Ga30In6N36:Sr by HSE06 momentum matrix elements and transition energies → radiative capture coefficient for electrons 0.0949 10⁻¹³ cm³/s
CaBe2Sb2 (P-3m1) by r²SCAN+rVV10 → magnetic moment 0.00 μB/atom
BaAs4O6Te (P6/mmm) by vdW-DF3-opt2 → ΔE_f -1.51 eV per atom
PaSi (Cmcm) by DFT-r2SCAN → calculated band gap 0.00 eV
BaRuO5 (R32), (01-12) slab by r²SCAN+rVV10 → E_vac − E_VBM 7.00 eV
K2NiF6 (Fm-3m) by r²SCAN+U → ΔE_f -2.42 eV per atom; vs lab value: formation enthalpy -1963 kJ/mol, or -2.261 eV per atom (at 298 K, by solution calorimetry)
La3MgO5Cl (P4/nmm) by DFT-r2SCAN → crystallographic density D_x 5.72 g/cm^3, cohesion energy 6.29 eV per atom
tetragonal CsPb2Cl5 (I4/mcm), chlorine-site sulfur by r²SCAN+rVV10, against HSE06's band edges → position of the defect's donor level below E_CBM 3.64 eV, acceptor ionization energy of the dopant 1.31 eV, energy separation between the deepest defect level and the nearest band edge 1.31 eV
ZrMoRu2As2 (P21/m) by DFT-PBEsol → magnetic moment 0.00 μB/atom
HF with trifluoroacetic acid, 120 °C, 10000 Pa by PySCF (B3LYP, small basis) (remark: the pressure is the additive's, beside 1,000 Pa of HF) → helper-assisted transition-state energy on nitride -0.44 eV, helper-mediated fraction of the overall rate on nitride 1, log10 etch rate (nitride, nm/min) 0.06, log10 of the selectivity toward nitride 6.53
Si, doped with 10^16.2 cm⁻³ Ga, grown at 450 °C by HSE (25% exact exchange in Si, 33% in Ge) defect energies with mass action → log₁₀(p/cm⁻³) 16.19
Si: silicon with 2 C and 1 H added, and 2 Si removed, in charge state +1, structure e3cf6d by our DFT code (PBEsol) → E − E_start -0.07 eV